Computed values

Crystal; Space group; Case; Functional; Remark; Result; measured
ordered PbSi₀.₅Ge₁.₅; #8; -; r²SCAN; -; DOS within ~0.2 eV of EF 0.083 states/eV per atom; -
cubic BZO; -; initial structure: R3m; WC; doubtful: it includes the strain energy of another functional's geometry; ΔE relative to Pm3̄m 2.58 meV per atom; -
NbTiN₂; #123; +0.5% strain applied along the [001] axis; rev-vdW-DF2; -; V/N 10 A^3/atom; -
WGePbO₆; #3; under 1 GPa pressure; HSE06@PBE; -; calculated band gap Eg 4.8 eV; -
gallium(III) nitride; #194; -; LAK; -; total energy per atom referenced to the wurtzite (B4) structure 659.4 meV per atom; -
SnVTe₄; #164; -; PBE+D3(BJ); -; "DOS within ~0.2 eV of EF 0.695 states/eV per atom; spin polarization P close to the Fermi level 59.31 %; largest local spin magnetic moment μ_spin 1.614 Bohr magnetons"; -
ordered Sc₀.₂₅Al₀.₂₅In₀.₅N; #10; +1% (001) biaxial strain; PET-OMAD-S (machine-learned potential); -; V/N 11 A^3/atom; -
orthorhombic zinc germanium nitride; -; +3% (001) biaxial strain; GGA-PBEsol; -; electron band mass 0.16 mₑ; -
InB₃N₂As₂; #160; under 8 GPa pressure; PET-OMat-S (machine-learned potential); -; V/N 12 A^3/atom; -
NaSbTe2; P3m1; -; LAK; -; heat of formation -0.4 eV/atom; -
Zn₆SSe₅; #156; -; vdW-DF-cx; -; V/N 23 A^3/atom; -
fluorite-type strontium fluoride; -; -; PBEsol+D3(BJ); -; V/N 15 A^3/atom; volume 16.26 Å³/atom (diffraction)
ordered ZnS₀.₅Se₀.₅; #156; (0001) biaxial strain, ε∥ = +1.5%, ε⊥ = 0; LDA; -; "ΔE vs. the undeformed cell 4.567 meV per atom; average in-plane normal stress (+ tensile, − compressive) 2.566 GPa"; -
Co3Te4; Fd-3m; +2% biaxial strain in the (001) plane; SevenNet-l3i5 (machine-learned potential); -; "ΔE vs. the undeformed cell 7.435 meV per atom; average in-plane normal stress (+ tensile, − compressive) 2.833 GPa"; -
SiGe2N4; I-42d; -1.5% biaxial strain in the (001) plane, other dimensions held; GGA-PBEsol; without LO-TO splitting; highest phonon wavenumber at q = 0 (without LO–TO splitting) 923 cm-1; -
ScInO3; R3c; -; revTPSS; doubtful: it includes the strain energy of another functional's geometry; heat of formation -2.5 eV/atom; -
Co₃PtSi₄; #146; -; MACE-MPA-0 (machine-learned potential); -; heat of formation -0.5 eV/atom; -
FeTl₂MgF₆; #65; -; PBE+U; -; heat of formation -2.7 eV/atom; -
Ca₄Cd₄As₃PCl₄; #187; -0.5% (0001) biaxial strain; PET-OMAD-S (machine-learned potential); -; "ΔE vs. the undeformed cell 0.558 meV per atom; average in-plane normal stress (+ tensile, − compressive) -0.659 GPa"; -
cubic strontium stannate; #221; -2% strain applied along the [001] axis; GGA-PBE; -; V/N 14 A^3/atom; unstrained SrSnO3 (Pnma): volume 13.07 Å³/atom (diffraction)
AlMoN₂; #123; -; GGA-PBE; doubtful: it includes the strain energy of another functional's geometry; heat of formation -0.4 eV/atom; -
CuTlO2; P63/mmc; at 12 GPa; SevenNet-0 (machine-learned potential); -; relative enthalpy ΔH vs. the P4/mmm polymorph 25.34 meV per atom; -
ordered Hg₀.₂₅Mg₀.₇₅S₀.₇₅Se₀.₂₅; #156; -; MACE-MPA-0 (machine-learned potential); without LO-TO splitting; highest phonon wavenumber at q = 0 (without LO–TO splitting) 362 cm-1; -
perovskite barium tin oxide; -; -; GGA-PBEsol; doubtful; directionally averaged hole effective mass (harmonic mean) 0.965 mₑ; -